Rh5Ni (P4/mmm), at 4 GPa by HSE06 (remark: without LO-TO splitting) → highest zone-center phonon 284 cm⁻¹
Ni2TaP2 (P-3m1) by PBEsol (remark: without LO-TO splitting) → highest zone-center phonon 420 cm⁻¹
NbTaGa2Ba2O10 (P-1), ε_biax = +1.2% in the (001) plane by r2SCAN (remark: without LO-TO splitting) → highest zone-center phonon 879 cm⁻¹
trigonal lithium niobate, pressure: 12 GPa by PBEsol (remark: without LO-TO splitting) → highest zone-center phonon 910 cm⁻¹; vs experiment: LiNbO3 (R-3) at ambient pressure: highest zone-centre phonon 738 cm⁻¹ (powder, Raman scattering)
Ni2AuIn (P4/mmm) by r2SCAN (remark: without LO-TO splitting) → highest zone-center phonon 222 cm⁻¹
Hf2ZrGa3Al6 (Fmmm) by HSE06 (remark: without LO-TO splitting) → highest zone-center phonon 336 cm⁻¹
SnPtY (P63mc) by SevenNet-l3i5 (machine-learned potential) (remark: without LO-TO splitting) → highest zone-center phonon 169 cm⁻¹
Sn7C (P-43m), +1.5% shear, axes [001] and [110] by PBEsol (remark: without LO-TO splitting) → highest zone-center phonon 437 cm⁻¹
Ti2Rh (I4/mmm), -2.4% biaxial strain in the (001) plane by HSE06 (remark: without LO-TO splitting) → highest zone-center phonon 370 cm⁻¹
CoSi2Al6 (P-62m) by SevenNet-0 (machine-learned potential) (remark: without LO-TO splitting) → highest zone-center phonon 304 cm⁻¹
AuCuRb2C4 (Pmmm), pressure: 0.5 GPa by r2SCAN (remark: without LO-TO splitting) → highest zone-center phonon 2043 cm⁻¹
Zn3Ga3Si2TaO14 (P321) by r2SCAN (remark: without LO-TO splitting) → highest zone-center phonon 1023 cm⁻¹
Lu4Ir2AgAuC2 (I4/mmm), +3.38% shear strain between [100] and [001] by r2SCAN (remark: without LO-TO splitting) → highest zone-center phonon 996 cm⁻¹
IrN2 (P21/c) by PET-OMat-S (machine-learned potential) (remark: without LO-TO splitting) → highest zone-center phonon 839 cm⁻¹
TiNH (F-43m), +4.5% shear, axes [001] and [110] by r2SCAN (remark: without LO-TO splitting) → highest zone-center phonon 1244 cm⁻¹
VTi2Si2 (P4/mbm), [110] axis strained uniaxially by +0.5% by MACE-MPA-0 (machine-learned potential) (remark: without LO-TO splitting) → highest zone-center phonon 418 cm⁻¹